When SrCuSbF (P4/nmm) is calculated with HSE06, the DOS within ~0.2 eV of EF is 0.181 states/eV per atom.

When molybdenum diphosphide (C2/m) (at 12 GPa) is calculated with SevenNet-l3i5 (machine-learned potential), the lowest ω_opt(Γ) (< 0 if imaginary) is 119.9 1/cm.

We ran SOGGA on ZrGa2 (Cmcm) and found that its mean atomic volume is 18 Å^3/atom. Measurements on ZrGa2 (Cmmm) find a volume of 17.69 Å³/atom (diffraction).

We ran MACE-MPA-0+D3(BJ) (machine-learned potential) on K4CuP2S8 (P-1) and found that its incompressibility is 18 GPa.

We ran r²SCAN+D3(BJ)-ATM on TaPd3Si2 (P4/mmm) and found that its computed energy gap is 0.0 eV.

When ZrVS3Se (P3m1) is calculated with r²SCAN+rVV10, the mass density is 4.156 g/cm³, the average nearest-neighbor distance ⟨dNN⟩ is 2.491 Å, the cell length a is 3.533 Å, the lattice constant c is 11.73 Å and the mean V-site bond distance (CN = 6) is 2.475 Å.

We ran r²SCAN+D3(BJ) on AlInGa2O6 (Cm) and found that its Γ-point frequency of the computational cell's topmost phonon branch is 759.2 1/cm and its energy of mixing ΔE_mix (reference states: InGaO3 and AlGaO3, both in space group Cmc21) is 30.38 meV per atom.

When cubic potassium hexahydridosilicate (Fm-3m) is calculated with PBEsol, the isotropic Poisson ratio (VRH) is 0.248, the isotropic aggregate VP is 4.745 km s⁻¹, the transverse elastic wave velocity in the polycrystal is 2.745 km s⁻¹ and the Debye temperature ΘD from the average sound velocity is 391.7 K.

We ran PBEsol0 on Al3NPAs (Imm2) (-3% biaxial strain in the (001) plane) and found that its computed smallest direct gap is 1.378 eV.

When Sr2SnPbBr8 (C2/m) is calculated with LDA, the incompressibility is 29 GPa.

When MnCo3Se4 (P-43m) is calculated with MACE-MPA-0 (machine-learned potential), the incompressibility is 43 GPa.

When PtRh4Au4 (I4/mmm) is calculated with BEEF-vdW, the net magnetization is 0.4 μB per atom.